{"formula": "ZnGaAsS", "sg": "R3m, No. 160", "case": "on the lattice of CdGaAsS", "xc": "WC", "theoretical band gap [eV]": 0.23}
{"formula": "Ba2LaRuO6", "sg": "R-3, No. 148", "case": "+0.75% biaxial strain in the (0001) plane", "xc": "DFT-HSE06", "remark": "not the ground state; without LO-TO splitting", "highest zone-center phonon frequency [cm-1]": 751}
{"formula": "HfZrCrN3", "sg": "C2, No. 5", "xc": "PET-OMat-S (machine-learned potential)", "volume [Å³/atom]": 11.1}
{"formula": "YZnIn2", "sg": "P4/mmm, No. 123", "xc": "DFT-PBEsol", "volume [Å³/atom]": 21.7}
{"formula": "LaN2", "sg": "C2/c, No. 15", "xc": "DFT-PBEsol", "volume [Å³/atom]": 14.2}
{"formula": "GaAl3P2Sb2", "sg": "P-4m2, No. 115", "case": "+2% uniaxial strain along [001]", "xc": "DFT-PBEsol", "remark": "doubtful", "mean electronic relative permittivity": 11.43, "long-wavelength refractive index (mean over directions)": 3.381}
{"formula": "BaIrSiO6", "sg": "P312", "xc": "DFT-PBEsol", "density of states within about 0.2 eV of the Fermi level [states/eV per atom]": 0.618, "spin polarisation near the Fermi level [%]": 28.64, "largest spin moment on one atom [μB]": 0.570}
{"formula": "anatase (TiO2)", "case": "+1.6% biaxial strain in the (001) plane", "xc": "Buckingham (force field)", "volume [Å³/atom]": 11.5, "expt.": "unstrained TiO2 (I41/amd): volume = 11.36 Å³/atom (diffraction)"}
{"formula": "MgBeGe2P4", "sg": "I-4, No. 82", "case": "-1% biaxial strain in the (110) plane", "xc": "PET-OMAD-S (machine-learned potential)", "volume [Å³/atom]": 19.3}
{"formula": "CaAg3Ga2", "sg": "Cmmm, No. 65", "case": "+2% biaxial strain in the (001) plane, other dimensions held", "xc": "r2SCAN-L", "density of states within about 0.2 eV of the Fermi level [states/eV per atom]": 0.361, "mean in-plane stress, positive in tension [GPa]": 2.650}
{"formula": "Be2SnGeBi2As2", "sg": "C2, No. 5", "xc": "DFT-HSE06", "volume [Å³/atom]": 24.9}
{"formula": "ZnAlAsSe", "sg": "R3m", "xc": "DFT-PBEsol", "bulk modulus [GPa]": 68}
{"formula": "Ta2WB2", "sg": "P4/mbm, No. 127", "xc": "BEEF-vdW", "volume [Å³/atom]": 12.3}
{"formula": "EuCoGe3", "sg": "I4mm, No. 107", "xc": "DFT-PBEsol", "volume [Å³/atom]": 17.6}
{"formula": "CaInSnH", "sg": "P3m1, No. 156", "xc": "DFT-r2SCAN", "lowest optical phonon at the zone centre (negative if imaginary) [cm⁻¹]": 92.43}
{"formula": "Ta3Mo3Sb2", "sg": "R32", "xc": "HISS", "volume [Å³/atom]": 16.9}